First-principles data

## WRu3O8 (space group P2/m), +4.5% biaxial strain in the (001) plane
r2SCAN+rVV10 results
calculated band gap E$_{g}$: 0.00 eV

## iron phosphorus trisulfide (FePS$_{3}$) (space group C2/m)
HSEsol results
largest local magnetic moment (spin contribution): 3.551 μB
measured: ordered moment = 4.52 μB (monoclinic layered, single crystal, for Fe, 2 K, single-crystal neutron diffraction)

## ordered GaP$_{0.5}$As$_{0.5}$ (space group P$\bar{4}$m2), at the lattice parameters of In$_{2}$PAs
PBEsol results
remark: without LO-TO splitting
maximum zone-center phonon frequency (no LO-TO splitting): 247 1/cm

## Cd2SO (space group P4/mmm), +0.5% biaxial strain in the (110) plane
PBE results
remark: doubtful: the gap is so narrow that the bands may be crossed or inverted
calculated band gap E$_{g}$: 0.08 eV

## Re$_{2}$WMoTe$_{8}$ (space group Pm)
rev-vdW-DF2 results
DOS within ~0.4 eV of E$_{F}$: 0.407 states/eV per atom

## BP, sheet
r2SCAN results
calculated smallest direct gap: 1.079 eV

## ilmenite TiFeO$_{3}$ (space group R$\bar{3}$), biaxial ε$_{∥}$ = +2%, (0001) plane
PET-OMat-S (machine-learned potential) results
cell volume per atom: 11.2 Å³ per atom
measured: unstrained TiFeO3 (R-3): volume = 10.53 Å³/atom (diffraction)

## Pb$_{2}$HfSnO$_{6}$ (space group Pmm2), (001) in-plane biaxial strain of +3.6%, no out-of-plane cell relaxation
PBEsol results
calculated band gap E$_{g}$: 1.75 eV

## calcium titanate (CaTiO$_{3}$) (space group P4mm)
PBE results
remark: without LO-TO splitting
maximum zone-center phonon frequency (no LO-TO splitting): 716 1/cm

## YSc$_{2}$InN$_{4}$ (space group I$\bar{4}$m2)
PBE results
cell volume per atom: 12.9 Å³ per atom

## Ba2NiGe3 (space group Fddd)
PBE results
cell volume per atom: 26.6 Å³ per atom

## Heusler AuAgZn$_{2}$
PBE+D3 results
minimum optical phonon frequency ω$_{min}$ at the Γ point (imaginary modes negative): 84.83 1/cm

## pyrite-type ruthenium disulfide (space group Pa$\bar{3}$), uniaxial [111] strain of -4.5%, laterally clamped
HSE06@PBE results
calculated smallest direct gap: 2.019 eV
measured: unstrained RuS2 (Pa-3): smallest direct gap = 1.85 eV

## GaAlAsSb (space group P3m1), +0.8% uniaxial strain along [0001]
LDA results
remark: without LO-TO splitting
maximum zone-center phonon frequency (no LO-TO splitting): 329 1/cm

## anatase titanium dioxide, (001) in-plane biaxial strain of +2%, no out-of-plane cell relaxation
PBEsol results
remark: without LO-TO splitting
maximum zone-center phonon frequency (no LO-TO splitting): 567 1/cm
measured: unstrained TiO2 (anatase, I41/amd): highest zone-centre phonon = 639 cm⁻¹ (powder, Raman)

## SnSi$_{5}$ (space group Imm2), under an applied pressure of 1 GPa
optB86b-vdW results
remark: doubtful
electron effective mass m*: 0.27 m_0

## O₁₂PbSb₄Zn (space group P3̄1m, trigonal)
SevenNet-l3i5 (machine-learned potential) results
minimum optical phonon frequency ω$_{min}$ at the Γ point (imaginary modes negative): 58.20 1/cm

## Mg$_{3}$SbBi (space group P3m1), biaxial ε$_{∥}$ = -0.8%, (0001) plane
MACE-MPA-0 (machine-learned potential) results
remark: without LO-TO splitting
maximum zone-center phonon frequency (no LO-TO splitting): 225 1/cm

## GeTa$_{2}$C$_{2}$Sn (space group P3m1)
PW91 results
DOS within ~0.2 eV of E$_{F}$: 0.525 states/eV per atom

## perovskite barium zirconium sulfide, biaxial ε$_{∥}$ = -1.5%, (010) plane
PBE0@PBE results
calculated band gap E$_{g}$: 2.59 eV
measured: unstrained BaZrS3 (Pnma): band gap = 1.92 eV (single crystal, 295 K, band-to-band photoluminescence)

## Na2NiCl4 (space group I41/amd)
PET-OMat-S (machine-learned potential) results
ΔE$_{f}$: -1.37 eV/atom

## BeCdSSe (space group R3m)
HSE06@PBE results
calculated band gap E$_{g}$: 2.91 eV

## Fe$_{3}$Pd (space group P$\bar{6}$m2)
EAM (force field) results
elastic modulus C$_{44}$: 35.39 GPa
Hill-averaged Poisson ratio: 0.355
longitudinal sound speed in the polycrystalline material: 4.491 km s⁻¹
isotropic aggregate V$_{S}$: 2.128 km s⁻¹
elastic-constant Debye temperature T$_{D}$: 305.6 K

## InScAlN$_{3}$ (space group Cm)
PET-OMAD-S (machine-learned potential) results
cell volume per atom: 13.2 Å³ per atom

## Na$_{2}$TaNbO$_{6}$ (space group R3), under +0.75% shear between [1$\bar{1}$00] and [0001]
PBEsol results
remark: doubtful: the k-points may have missed a band edge, or a crossing of bands
electron effective mass m*: 2.71 m_0

## SrFeCO$_{2}$ (space group P4/mmm), nonmagnetic calculation
MS2 results
remark: doubtful: it includes the strain energy of another functional's geometry
E − E$_{FM}$ (reference started ferromagnetic): -89.23 meV per Fe atom

## Li$_{2}$Lu (space group Fd$\bar{3}$m), at the lattice parameters of Li$_{2}$La
PBEsol results
DOS within ~0.2 eV of E$_{F}$: 0.887 states/eV per atom

## Cd$_{3}$Se$_{2}$Te (space group P$\bar{3}$m1)
PBE results
ΔE$_{f}$: -0.40 eV/atom

## La$_{3}$MnSnO$_{8}$ (space group Cmcm)
PBE+U results
ΔE$_{f}$: -2.96 eV/atom

## CrTaNbC$_{3}$ (space group Amm2), (100)-layered antiferromagnetic order
RPBE results
remark: doubtful: it includes the strain energy of another functional's geometry
E − E(FM start): -36.69 meV per Cr atom

## A15 Ta$_{3}$Sb
PBE results
density: 14.85 g/cm3
mean nearest-neighbour (NN) spacing: 2.727 Å
unit cell dimension a: 5.297 Å
average Ta-site bond length (14 nearest neighbors): 3.078 Å
measured: a = 5.259 Å (A15)

## PtSnS (space group P213), +2.25% shear strain between [110] and [001]
PBEsol results
mean nearest-neighbour (NN) spacing: 2.488 Å
minimum first-shell coordination distance d$_{min}$ of S: 2.452 Å
longest S bond length in the first coordination shell: 2.551 Å